Simulation summary

ZrTi₅N₆ in P4/mmm, neutral nitrogen interstitial (Nᵢ), 48-atom cell
functional: v2-sregTM
density of states within about 0.4 eV of the Fermi energy: 0.394 states/eV per atom

CaPt₃Al₂ in P6/mmm, substitutional scandium impurity at the calcium site (Sc_Ca), 25% Sc
functional: DFT-HSE06
remark: doubtful
density of states within about 0.4 eV of the Fermi energy: 0.270 states/eV per atom

NbWSi₃C₅ in P3m1, neutral carbon vacancy (V_C) (site 3 of 5), 40-atom cell
functional: DFT-r2SCAN
density of states within about 0.4 eV of the Fermi energy: 0.317 states/eV per atom

V₂TiMoO₈ in Cmm2
functional: MS-PBEl
density of states within about 0.4 eV of the Fermi energy: 0.298 states/eV per atom
spin polarization near the Fermi level: 89.30 %
largest atomic spin magnetic moment: 1.531 μ_B

V14WMo in Cmmm, neutral V vacancy (site 5 of 6), 32-atom cell
functional: r2SCAN+SOC
density of states within about 0.4 eV of the Fermi energy: 1.385 states/eV per atom

Sc8Bi3AsTe4 in R-3m, Cl substituting for Te (site 1 of 2), 1 in 8
functional: DFT-r2SCAN
density of states within about 0.4 eV of the Fermi energy: 0.543 states/eV per atom

Ti₂GaGe₃ in Amm2, neutral titanium vacancy (V_Ti) (site 1 of 2), 54-atom cell
functional: DFT-HSE06
density of states within about 0.4 eV of the Fermi energy: 0.304 states/eV per atom

ScNi6Si6 in P6/mmm, Pt substituting for Ni, 16.7% Pt
functional: OFR2
density of states within about 0.4 eV of the Fermi energy: 0.452 states/eV per atom

güggenite (MgCu₂O₃), substitutional fluorine impurity at the oxygen site (F_O) (5-fold site), 16.7% F
functional: TASK
density of states within about 0.4 eV of the Fermi energy: 0.443 states/eV per atom

Rh₃Sn in Pm3̄m, substitutional antimony impurity at the tin site (Sb_Sn), 1 in 8
functional: optB88-vdW
density of states within about 0.4 eV of the Fermi energy: 1.076 states/eV per atom

TiNb₇ in I4/mmm, substitutional tungsten impurity at the niobium site (W_Nb) (site 1 of 3), 1 in 28
functional: optB88-vdW
density of states within about 0.4 eV of the Fermi energy: 1.475 states/eV per atom

Ga2AsSb in P21, neutral Ga vacancy (next to 3 As, 2 Ga and 1 Sb), 32-atom cell
functional: DFT-HSE06
density of states within about 0.4 eV of the Fermi energy: 0.327 states/eV per atom

Zr₄O in R3̄, neutral zirconium vacancy (V_Zr) (14-fold site), 30-atom cell
functional: DFT-r2SCAN
density of states within about 0.4 eV of the Fermi energy: 0.709 states/eV per atom

Pt3Al in P4/mbm, As substituting for Al, 1 in 8
functional: r2SCAN+SOC
density of states within about 0.4 eV of the Fermi energy: 0.497 states/eV per atom

TaNi in P4/nmm, substitutional molybdenum impurity at the tantalum site (Mo_Ta), 1 in 16
functional: r2SCAN+SOC
density of states within about 0.4 eV of the Fermi energy: 0.546 states/eV per atom

D03 Fe₃Ge
functional: DFT-HSE06
density of states within about 0.4 eV of the Fermi energy: 0.584 states/eV per atom
spin polarization near the Fermi level: -64.08 %
largest atomic spin magnetic moment: 3.060 μ_B
lab value: Fe3Ge (Pm-3m): ordered moment = 2.2 μB (for Fe, magnetization and Mossbauer spectroscopy)

TaNb2WC3 in R3m, neutral W-on-Ta antisite, 28-atom cell
functional: AM05
density of states within about 0.4 eV of the Fermi energy: 0.439 states/eV per atom

CrSnO2 in P63/mmc, Bi substituting for Sn, 1 in 8
functional: rev-vdW-DF2
density of states within about 0.4 eV of the Fermi energy: 0.162 states/eV per atom
spin polarization near the Fermi level: 28.37 %
net spin magnetic moment per cell: 23.62 μ_B
largest atomic spin magnetic moment: 2.869 μ_B

Ca₈BiSb₅ in I4̄
functional: HSEsol
density of states within about 0.4 eV of the Fermi energy: 0.514 states/eV per atom

niggliite (PtSn), substitutional silicon impurity at the tin site (Si_Sn), 1 in 24
functional: r2SCAN+SOC
density of states within about 0.4 eV of the Fermi energy: 0.325 states/eV per atom

TiZnGa in P6₃/mmc, substitutional cadmium impurity at the zinc site (Cd_Zn), 16.7% Cd
functional: DFT-r2SCAN
remark: doubtful: the average over energy may be far from the value at the Fermi level itself, and can even change the other way
density of states within about 0.4 eV of the Fermi energy: 0.434 states/eV per atom

4H(a)-TaSe₂, substitutional platinum impurity at the tantalum site (Pt_Ta) (site 3 of 3), 6.25% Pt
functional: r2SCAN+D3(BJ)
remark: doubtful: the cells may differ in a second way, such as a distortion that only some of them made, so their differences needn't come from the stated change
density of states within about 0.4 eV of the Fermi energy: 0.496 states/eV per atom

HfGeSe₄ in I4₁/a
functional: DFT-PBEsol
density of states within about 0.4 eV of the Fermi energy: 0.282 states/eV per atom

Y₅Se₅S₂ in C2/m, substitutional phosphorus impurity at the sulfur site (P_S), 1 in 6
functional: DFT (LDA)
density of states within about 0.4 eV of the Fermi energy: 0.150 states/eV per atom

Zr4SnC2Se in P-6m2, neutral Se-on-C antisite, 32-atom cell
functional: rSCAN
remark: doubtful
density of states within about 0.4 eV of the Fermi energy: 0.315 states/eV per atom

AlB2-type ZrB2 in P6/mmm, Zn substituting for Zr, 1 in 8
functional: DFT-HSE06
density of states within about 0.4 eV of the Fermi energy: 0.109 states/eV per atom

BaSb₂ in I4₁/amd
functional: rev-vdW-DF2
density of states within about 0.4 eV of the Fermi energy: 0.503 states/eV per atom

Cu2MnGeSe4 in I-42m, neutral Li interstitial, 32-atom cell
functional: optPBE-vdW
density of states within about 0.4 eV of the Fermi energy: 0.187 states/eV per atom
spin polarization near the Fermi level: -31.43 %
net spin magnetic moment per cell: 18.99 μ_B
largest atomic spin magnetic moment: 4.092 μ_B

InPd2SbBi in C2/m
functional: DFT-r2SCAN
density of states within about 0.4 eV of the Fermi energy: 0.341 states/eV per atom
Voigt–Reuss–Hill shear modulus: 26.73 GPa
polycrystalline Young's modulus (Hill): 72.95 GPa
Poisson's ratio (Hill): 0.365
longitudinal sound velocity vl (polycrystalline): 3.612 km s⁻¹
S-wave velocity of the polycrystalline material: 1.667 km s⁻¹

L12 Fe₃Ga, substitutional titanium impurity at the gallium site (Ti_Ga), 25% Ti
functional: DFT (LDA)
density of states within about 0.4 eV of the Fermi energy: 1.039 states/eV per atom
spin polarization near the Fermi level: -22.76 %
net spin magnetic moment per cell: 23.26 μ_B
largest atomic spin magnetic moment: 1.986 μ_B

Zr₃Ti₃Sn₂Pb in P6̄2m
functional: OFR2
density of states within about 0.4 eV of the Fermi energy: 0.751 states/eV per atom

TaMnNi₅Rh in Pmmm
functional: DFT-PBEsol
density of states within about 0.4 eV of the Fermi energy: 0.825 states/eV per atom
spin polarization near the Fermi level: 18.76 %
largest atomic spin magnetic moment: 3.308 μ_B
ΔE_mix vs. P4/mmm TaMnRh₆ and P4/mmm TaMnNi₆: 3.202 meV per atom